According to PET-OMAD-S (machine-learned potential), SnPbTi2O6 in I4mm has a volume per atom of 13 A^3/atom. At the PBEsol+D3(BJ) level, AlGa2InP4 in No. 111 shows a volume per atom of 21 A^3/atom. According to MACE-MPA-0 (machine-learned potential), Zn3SnSSe3 in No. 156 has a volume per atom of 25 A^3/atom. At the r²SCAN level, ZnMgLi2As2 in No. 115 (superlattice period 1 + 1) shows a volume per atom of 18 A^3/atom. At the SG4 level, In3NAs2 in P3m1 shows a volume per atom of 23 A^3/atom. At the r²SCAN+D3(BJ) level, V2YLaO8 in No. 119 shows a volume per atom of 14 A^3/atom. At the MACE-MPA-0 (machine-learned potential) level, ZrCo2P2 in P-3m1 (at 4.5 GPa) shows a volume per atom of 14 A^3/atom. At the GGA-PBEsol level, Cu2InGaS4 in I-4 shows a volume per atom of 19 A^3/atom. According to HSE, PbCuTi2 in No. 123 has a volume per atom of 17 A^3/atom. At the HSE level, Au2RbK2CsP2 in No. 6 (biaxial ε∥ = +1%, (001) plane) shows a volume per atom of 32 A^3/atom. According to r²SCAN-L, Ru2GaV in No. 123 has a volume per atom of 14 A^3/atom. At the SevenNet-0 (machine-learned potential) level, Mg2Hg2TeSe3 in Cm shows a volume per atom of 30 A^3/atom. According to HISS, CdY4Zn2Al in R-3m has a volume per atom of 24 A^3/atom. According to mBEEF, Ta2NbB4 in Immm has a volume per atom of 10 A^3/atom. According to MS0, Ti6P in No. 162 has a volume per atom of 18 A^3/atom. As measured, CrB4 (Immm) has a volume of 7.48 Å³/atom (293 K, diffraction). At the r²SCAN level, oP10-CrB4 shows a volume per atom of 7 A^3/atom. At the r²SCAN level, B5PAsSb3 in No. 160 shows a volume per atom of 16 A^3/atom. According to GGA-PBEsol, Al3NiIrRu in No. 99 has a volume per atom of 13 A^3/atom. According to HSE, ZnAu2 in No. 36 has a volume per atom of 17 A^3/atom. At the LAK level, K2ZrWO6 in Fm-3m shows a volume per atom of 13 A^3/atom. According to rVV10, Pt3SeS5 in No. 156 has a volume per atom of 20 A^3/atom. According to HSE, In2MgO4 in No. 63 has a volume per atom of 12 A^3/atom. At the GGA-PBEsol level, Sc2InGaN4 in Cmmm (+2.4% biaxial strain in the (100) plane) shows a volume per atom of 12 A^3/atom. At the BLYP level, RuTi2Ta2 in No. 139 shows a volume per atom of 17 A^3/atom.